Q: What does DFT-r2SCAN give for the (0001) surface of Ca4Ga2Al (R-3m) (16.7 Å film)?
A: The E_surf is 0.46 J m-2.

Task: estimate the DFT-HSE06 result for P substituting for Si in Ge5Si (P31m) (1 in 6).
Answer: calculated largest eigenvalue gap in the neighborhood of the Fermi level 0.378 eV and calculated HOMO-LUMO energy gap ΔE_HL 0.000 eV

Q: What does vdW-DF-cx give for Ti4TaW13 (Cm) (middle pair)?
A: The D(E) averaged from about 0.4 eV below to about 0.4 eV above E_F is 0.782 states/eV per atom.

Task: estimate the DFT-HSE06 result for a (010) slab of GaO4Ta (Pbcn) (11.6 Å thick layer).
Answer: IP 8.10 eV

Q: What does TM give for O4SnSr2 (P4_2/ncm) (remark: doubtful: it includes the strain energy of another functional's geometry)?
A: The ΔE_f is -2.56 eV atom⁻¹.

Q: What does WC give for Co2Ga3V (P4/mmm)?
A: The D(E) averaged from about 0.4 eV below to about 0.4 eV above E_F is 0.668 states/eV per atom.

Q: What does HLE17 give for the point defect Bi_P in enargite-type Cu3PSe4 (on 1 of 4 sublattice sites)?
A: The calculated largest eigenvalue gap in the neighborhood of the Fermi level is 0.835 eV and the calculated HOMO-LUMO energy gap ΔE_HL is 0.000 eV.
Experimentally, undoped Cu3PSe4 (Pmn21) has a band gap of 1.35 eV (optical band gap).

Task: estimate the DFT-r2SCAN result for O3PbRu (P2_1/m) (remark: doubtful).
Answer: electron band mass 1.37 m_e

Task: estimate the PET-MAD-S 1.6 (machine-learned potential) result for Sr4Zn (I4/m) (remark: without LO-TO splitting).
Answer: highest Γ-point phonon frequency 107 1/cm

Task: estimate the DFT-PBEsol result for Po3Rb2 (Cc).
Answer: lattice constant a 8.604 Å, unit-cell parameter b 11.69 Å and c 8.399 Å

Q: What does PET-OMAD-S (machine-learned potential) give for Ba5S2Se2Te (Cm)?
A: The ΔE_f is -1.98 eV atom⁻¹.

Q: What does DFT-PBEsol give for scheelite-type GeO4U?
A: The magnetic moment per atom is 0.33 μB/atom.

Q: What does DFT-HSE06 give for Cl substituting for Te (next to 2 Mg and 2 Zn) in MgCdZnTe3 (Imm2) (1 in 15)?
A: The calculated largest eigenvalue gap in the neighborhood of the Fermi level is 2.162 eV and the calculated HOMO-LUMO energy gap ΔE_HL is 0.000 eV.

Task: estimate the PBEsol+DMFT result for the (0001) surface of MnFe4 (R-3m) (8.0 Å film).
Answer: maximum PM-phase persistent d-shell moment 2.481 Bohr magnetons and highest instantaneous on-site magnetic moment of the d electrons 2.930 Bohr magnetons

Q: What does PBEsol+SOC give for a (110) slab of Al4Co5In (P4/mmm) (4.0 Å thick layer)?
A: The work function φ is 4.50 eV.

Task: estimate the AM05 result for the point defect Si_Ru in Al2Ru (I4/mmm) (on 1 of 9 sublattice sites) (remark: doubtful: it includes the strain energy of another functional's geometry).
Answer: substitution energy 3.20 eV